Calculated properties

PBEsol gives Ga3InSb4 (ε = −1.2%) an energy above the binaries of 13.3 meV per atom. r2SCAN predicts that HfO2: monoclinic HfO2 with 1 Ti and 2 H added, and 1 Hf removed, structure 37051a has an energy from the start of -0.73 eV. r²SCAN+rVV10 gives Tc2VTi (space group Fm-3m) a magnetic moment of 0.00 μB per atom. r2SCAN predicts that the (112) surface of Mg10Pd9Au2 (space group I4/mmm) has a surface energy of 1.15 J/m². r2SCAN gives CuCoLa (space group P-6m2) a density of 7.13 g/cm³, an energy above competing phases of 154 meV/atom, a cohesive energy of 4.15 eV/atom and a states at Fermi level of 0.43 per eV per atom. r2SCAN predicts that TaRaAsO5 (space group Pnma) has a volume of 16.7 Å³ per atom. PBE surface energies in the Wulff construction predicts that RuAl (B2) at Al richness 1 has a share of {100} facets of 90.1 %. Measurements on HgCl2 (Pnma) find a density of 5600 kg/m³. r²SCAN+D4 gives HgCl2 (space group C2/m) a density of 5.28 g/cm³. r²SCAN+rVV10 gives RbCeO3H (space group Pmma) a volume of 15.5 Å³ per atom. HSE (25% exact exchange in Si, 33% in Ge) predicts that Ge, doped with 10^20.5 cm⁻³ Ga and 10^20.15 cm⁻³ Sb, grown at 900 °C has an acceptor level of 0.00983 eV. PBE predicts that Ca3SiO (space group Pm-3m) has a magnetic moment of 0.00 μB per atom. r²SCAN+U gives MnLa2LiO6 (space group P2_1/c) a density of 6.32 g/cm³, an energy above competing phases of 52 meV/atom and a states at Fermi level of 0.57 per eV per atom. r2SCAN predicts that the (201) face of Ga2MgY2 (space group P4/mbm) has a surface energy of 1.14 J/m². r2SCAN predicts that Ga5NiPa (space group P4/mmm) has a volume of 17.4 Å³ per atom. Experimentally, TlTe (I4/mcm) has a volume of 32.37 Å³/atom (diffraction). PBE gives TlTe (space group Fm-3m) a volume of 33.5 Å³ per atom. HSE06 predicts that Ba2P7Cl (space group P2_1/m) has a calculated band gap of 2.06 eV. r2SCAN predicts that Ba2ScSn2 (space group Cmmm) has a magnetic moment of 0.00 μB per atom. r2SCAN predicts that BiNi4Sb3 (space group P-6m2) has a density of 9.51 g/cm³, an energy above competing phases of 14 meV/atom, a cohesive energy of 3.74 eV/atom and a states at Fermi level of 0.48 per eV per atom. r2SCAN gives TiAcRbO4 (space group P4/nmm) a magnetic moment of 0.00 μB per atom. r2SCAN predicts that Pd2HfMg2 (space group I4/mmm) has a volume of 17.9 Å³ per atom. an optimally tuned hybrid (PBE-based) predicts that Ac2Sn2O7 (space group Fd-3m) has a tuned share of exact exchange at short range of 24.3 % and a spread of the Wannier function that it's tuned on of 1.20 Å². HSE06 gives AuCeSb (space group P6_3/mmc) a calculated band gap of 0.00 eV. r2SCAN gives the (02-21) face of ScLuLa2O6 (space group R3) a surface energy of 1.32 J/m². r2SCAN predicts that CuHoP2 (space group P4/nmm) has a volume of 16.6 Å³ per atom.